crystal & space group & case & theory & remark & result & expt. \\
\hline
SnSi7C4Ge4 & P3m1 & +1.6% biaxial strain in the (0001) plane & PET-OMat-S (machine-learned potential) & - & strain energy 4.572 meV atom⁻¹; mean in-plane stress (negative in compression) 2.807 GPa & - \\
orthorhombic W$_2$MoSi$_6$ & C222 & - & PET-MAD-S 1.6 (machine-learned potential) & - & min. optical phonon freq. at Γ (imag. as negative) 149.2 1/cm & - \\
hexagonal B$_2$NP & P-6m2 & - & rev-vdW-DF2 & - & elastic stiffness coefficient c$_{44}$ 8.87 GPa; ν$_{VRH}$ 0.293 & - \\
zinc-blende CdTe & F-43m & - & SevenNet-l3i5 (machine-learned potential) & - & shear modulus (VRH average) 11.60 GPa; isotropic Young's modulus in the Voigt–Reuss–Hill (VRH) scheme 31.39 GPa; elastic stiffness coefficient c$_{11}$ 44.73 GPa; elastic stiffness coefficient c$_{12}$ 31.14 GPa; elastic stiffness coefficient c$_{44}$ 16.59 GPa; ν$_{VRH}$ 0.353 & shear modulus = 14.2 GPa, Young's modulus = 37 GPa (zincblende), C11 = 53.6 GPa (300 K), C12 = 36.5 GPa (single crystal, 293 K, ultrasonic), C44 = 19.6 GPa (zinc blende), Poisson's ratio = 0.4 \\
orthorhombic GeTiO$_4$ & Cmmm & - & PBE & doubtful & mean electronic dielectric constant ε$_∞$ 6.029 & - \\
GeSi11 & Cm & -1.6% biaxial strain in the (001) plane & GFN1-xTB (tight binding) & - & volume 21.8 Å^3/atom & - \\
trigonal CoAg$_2$Al$_3$ & P3m1 & -2% uniaxial strain along [1-100] & MACE-MPA-0 (machine-learned potential) & - & strain energy 1.907 meV atom⁻¹; uniaxial normal stress (compression negative) -1.989 GPa & - \\
rhombohedral AuAlAsCl & R3m & - & PBE & - & lattice constant a 4.091 Å; c-axis length 21.47 Å; volumetric mass density 5.352 g cm⁻³; mean nearest-neighbour (NN) spacing 2.324 Å & - \\
monoclinic AgCu$_2$Sn & Pm & - & revPBE+D3(BJ) & doubtful: it includes the strain energy of another functional's geometry & formation energy 0.03 eV atom⁻¹ & - \\
sphalerite (ZnS) & - & +1% biaxial strain in the (111) plane & PBEsol & - & calculated lowest direct bandgap 1.958 eV & unstrained ZnS (F-43m): band gap = 3.7 eV (295 K, optical transmission) \\
orthorhombic MgCdHg$_3$Te$_5$ & Imm2 & - & PET-OMat-S (machine-learned potential) & - & volume 36.3 Å^3/atom & - \\
trigonal SiGe & P-3m1 & on the lattice of SiSn & HSE06 & - & calculated energy band gap 0.00 eV & Si0.5Ge0.5 (alloy, amorphous): optical gap = 1.45 eV (film, hydrogenated a-Si,Ge:H, about 50 at.% Ge, glow discharge, Tauc plot) \\
rhombohedral AlIn$_2$GaO$_6$ & R3 & - & PBE & - & formation energy -1.86 eV atom⁻¹ & - \\
HfTaSSe$_3$ & - & 2D sheet, -1.6% biaxial strain in its plane & PET-MAD-S 1.6 (machine-learned potential) & - & strain energy 5.612 meV atom⁻¹; average in-plane stress (tensile positive) -1.502 N/m & - \\
W2MoO9 & P-3m1 & +1.2% biaxial strain in the (0001) plane & PBE & - & volume 14.2 Å^3/atom & - \\
Sb2SeTe2 & - & sheet, +0.5% biaxial strain in its plane & WC & doubtful & ionization potential (IP) 4.92 eV & - \\